Calculated properties

Q: What does DFT-HSE06 give for ordered YIn₀.₅Ga₀.₅CO (P3m1, #156) (superlattice, 1/1 stacking)?
A: The mean atomic volume is 14.6 Å³/atom.

Task: estimate the rMS-RPBEl result for C1 N1 O2 Ti4 (P4/mmm, #123) (superlattice, 1/1 stacking).
Answer: mean atomic volume 9.9 Å³/atom

Task: estimate the DFT-r2SCAN result for ordered In₀.₅Al₀.₅Sb (P6₃mc, #186).
Answer: mean atomic volume 30.2 Å³/atom

Task: estimate the rev-vdW-DF2 result for Mo1 S6 Se2 Sn1 Ta2 (Pm, #6) (superlattice, 2/2 stacking).
Answer: mean atomic volume 20.9 Å³/atom

Task: estimate the DFT-PBEsol result for Fe1 Mo1 Ti3 V3 (R-3, #148) (superlattice, 2/2 stacking).
Answer: mean atomic volume 14.0 Å³/atom

Q: What does vdW-DF3-opt1 give for 3R-NbS2 (R3m)?
A: The mean atomic volume is 19.0 Å³/atom.

As measured, La1 O1 S1 (Cmce) has a volume of 19.43 Å³/atom (diffraction).
Q: What does DFT-PBEsol give for La1 O1 S1 (Cmce, #64)?
A: The mean atomic volume is 18.8 Å³/atom.

Task: estimate the DFT-r2SCAN result for Ir2 Li1 Si1 (Fm-3m, #225).
Answer: mean atomic volume 12.0 Å³/atom

Task: estimate the rev-vdW-DF2 result for Hf2ZrSnS7Te (Cm) (1 + 1 superlattice).
Answer: mean atomic volume 23.9 Å³/atom

Q: What does DFT-PBEsol give for MgAt2 (I-42d)?
A: The mean atomic volume is 43.1 Å³/atom.

Experiment gives W2B (I4/mcm) a volume of 12.26 Å³/atom (diffraction).
Task: estimate the DFT-r2SCAN result for ditungsten boride (I4/mcm, #140).
Answer: mean atomic volume 12.3 Å³/atom

Q: What does DFT-PBEsol give for Ir1 Ni3 (Imm2, #44)?
A: The mean atomic volume is 11.5 Å³/atom.

Task: estimate the DFT-r2SCAN result for Ca1 Sb2 Ti1 (R-3m, #166).
Answer: mean atomic volume 26.4 Å³/atom

Experiment gives ZnMoO4 (P-1) a volume of 14.27 Å³/atom (diffraction).
Q: What does DFT-PBEsol give for zinc molybdate (P2/c, #13)?
A: The mean atomic volume is 10.8 Å³/atom.

Q: What does DFT-PBEsol give for Al1 Nb1 Ta1 W1 (P4mm, #99) (superlattice, 1/1 stacking)?
A: The mean atomic volume is 16.6 Å³/atom.

Q: What does MACE-MPA-0 (machine-learned potential) give for Co2 Ge2 Zr1 (I4/mmm, #139)?
A: The mean atomic volume is 14.7 Å³/atom.